HSE12 gives YAu (Cmcm, #63) a volume of 24.0 Å³ per atom. Experiment gives YAu (Pm-3m) a volume of 22.54 Å³/atom (diffraction).
vdW-DF-cx predicts that WRuNi2 (P4/mmm, #123) has a volume of 12.5 Å³ per atom.
DFT (PBEsol) predicts that NiCu2 (Cmcm, #63) (with the lattice vectors of TiCu2) (remark: doubtful: the average over energy may be far from the value at the Fermi level itself, and can even change the other way) has a density of states within about 0.4 eV of the Fermi level of 1.040 states/eV per atom.
DFT (PBEsol) predicts that Ag2GeMoN4 (I-4) has a bulk modulus of 139 GPa.
HSE06 hybrid DFT gives TiMoSi3C5 (P3m1, #156) a formation energy of 0.04 eV per atom.
r2SCAN meta-GGA gives WNi2 (Cmcm, #63) a lattice constant a of 7.690 Å, a lattice constant b of 4.479 Å, a lattice constant c of 4.212 Å, a density of 13.79 g/cm³ and a mean distance to the nearest neighbour of 2.520 Å.
DFT (PBEsol) gives IrCu2 (P-3m1, #164) a formation energy of 0.08 eV per atom.
DFT (PBEsol) gives Ga6P2AsSb3 (P3m1, #156) an elastic constant C44 of 32.55 GPa, a Poisson's ratio (Hill average) of 0.249, a Vickers hardness (empirical estimate) of 5.621 GPa, a longitudinal speed of sound in a polycrystal of 4.643 km/s, a transverse speed of sound in a polycrystal of 2.684 km/s and an elastic Debye temperature of 304.8 K.
r2SCAN meta-GGA predicts that Nb6Cr (C2/m, #12) (ε_[100] = -0.5%, uniaxial) has a longest distance from Nb to its first shell of neighbours of 3.384 Å and a mean transverse strain of 0.232 %.
r2SCAN meta-GGA predicts that In2AlGaS4 (Cm, #8) has a formation energy of -0.82 eV per atom.
r2SCAN meta-GGA predicts that CuNb2Sb3 (P-4m2, #115) (ε_[001] = -0.75%, uniaxial) has a mean transverse strain of 0.216 %.
r2SCAN+SOC gives CaCuIn5 (P4/mmm, #123) a volume of 23.6 Å³ per atom.
r2SCAN meta-GGA predicts that MgZn2S2Se (P3m1, #156) has a hole mass (harmonic mean over directions) of 0.414 m_e.
SevenNet-0 (machine-learned potential) predicts that In3GaP2Sb2 (R3m, #160) ((0001)-plane biaxial strain: +1.2%) (remark: without LO-TO splitting) has a highest zone-center phonon of 337 cm⁻¹.
DFT (PBEsol) predicts that Ta8Al (I4/mmm, #139) ((001)-plane biaxial strain: +0.5%) has a volume of 17.5 Å³ per atom.
HSE06+BSE gives Mg2PN3 (Cmc21) (+2% biaxial strain in the (100) plane, other dimensions held) a binding energy of the lowest direct exciton of 0.616 eV, an energy of the lowest bright exciton of 5.076 eV and a refractive index at 589 nm with excitons of 2.178.
AM05 gives Li2CdSnTe3Se (Cm) (remark: doubtful: it includes the strain energy of another functional's geometry) an energy of mixing from Li2CdSnTe4 and Li2CdSnSe4 in the I-42m structure of 3.456 meV/atom.
DFT (PBEsol) predicts that CaLaRh2 (Fm-3m, #225) has an elastic constant C44 of 17.91 GPa, a Drude plasma energy (mean over directions) of 4.760 eV, a resistivity times mean free path, ρλ (mean over directions) of 13.46 10⁻¹⁶ Ω m², a Poisson's ratio (Hill average) of 0.417, a longitudinal speed of sound in a polycrystal of 3.773 km/s and a transverse speed of sound in a polycrystal of 1.426 km/s.
r2SCAN meta-GGA gives Al2B2N2SbAs (Cm) a volume of 13.4 Å³ per atom.
DFT (PBEsol) gives TaAu (Pmmn) a phonon-limited resistivity at 300 K of 23.0 μΩ cm.
WC predicts that MgCd4Se2Te3 (I-4m2, #119) has a volume of 30.9 Å³ per atom.
r2SCAN+SOC predicts that BaAg2Sn (R-3m) has a density of states within about 0.2 eV of the Fermi level of 0.290 states/eV per atom and a mean Fermi velocity of 7.432 10⁵ m/s.
HSE06+D3(BJ) gives InSbSe3 (Cmc21) (-1.5% uniaxial strain along [100]) a theoretical smallest direct gap of 1.472 eV. In the lab, unstrained InSbSe3 (Pnma) shows a band gap of 0.92 eV (optical measurement).
DFT (PBEsol) predicts that Pb2Cd2S3Te (Cm, #8) (ε_[010] = +1.6%, uniaxial) (remark: doubtful: this method may have relaxed the cell to another structure than the given one) has a lowest optical phonon at the zone centre (negative if imaginary) of 42.41 cm⁻¹.